First-principles data

Task: estimate the DFT-PBEsol result for CsCl-type CuZr.
Answer: a-axis lattice constant 3.225 Å, density ρ 7.663 g cm⁻³, average nearest-neighbor distance 2.793 Å, minimum first-shell distance around Zr 2.793 Å and maximum first-shell Zr–neighbour separation r_max 2.793 Å
Measurements on CuZr (Pm-3m) find a = 3.256 Å (reference value quoted for comparison with XRD). Measurements on CuZr (amorphous, metallic glass) find a density of 7.33 g/cm³.

Q: What does hybrid DFT (HSE06) give for MnNiCl2I2 (#8)?
A: The largest single-site spin moment (m_max) is 4.538 μB.

Task: estimate the DFT (r2SCAN) result for Nb2O5 (#10).
Answer: computed energy gap 2.1 eV
As measured, Nb2O5 (P2/m) has a band gap of 3.1 eV (monoclinic, powder, diffuse reflectance spectroscopy).

Q: What does DFT (r2SCAN) give for CuBiBr4 (#65)?
A: The formation energy per atom is -0.7 eV atom⁻¹.

Q: What does PET-OMat-S (machine-learned potential) give for Ti3VO8 (Cm) (+2% biaxial strain in the (001) plane)?
A: The energy difference ΔE with respect to the unstrained lattice is 8.301 meV per atom and the average in-plane stress (tensile positive) is 5.257 GPa.

Task: estimate the PBE0@PBE result for Zn2Cd4SeTe5 (#25).
Answer: computed energy gap 2.2 eV

Q: What does PBE+D3(BJ) give for Rb2Ag2SiGeO6 (#5)?
A: The hole effective mass (harmonic mean over directions) is 1.166 m0.

Task: estimate the PET-OMAD-S (machine-learned potential) result for Nb3AsP2 (Cm) (+2.25% biaxial strain in the (001) plane).
Answer: energy difference ΔE with respect to the unstrained lattice 12.75 meV per atom and average in-plane stress (tensile positive) 5.614 GPa

Q: What does DFT-PBE give for orthorhombic InS (Pnnm) (started as Pnnm)?
A: The computed energy gap is 0.9 eV.
As measured, it has a band gap of 2.11 eV (orthorhombic, single crystal, 10 K, optical absorption).

Q: What does RPBE give for GeTi2O6 (#5) (remark: doubtful)?
A: The electron effective mass m* is 1.80 m0.

Q: What does DFT-PBE give for Zn2PbP2 (#115)?
A: The formation energy per atom is 0.1 eV atom⁻¹.

Task: estimate the DFT-PBEsol result for Cu3Au-type TiZn3.
Answer: density of electronic states g(E) within roughly 0.2 eV on either side of the Fermi level 0.774 states/eV per atom and Fermi velocity averaged over the Fermi surface 3.589 10⁵ m/s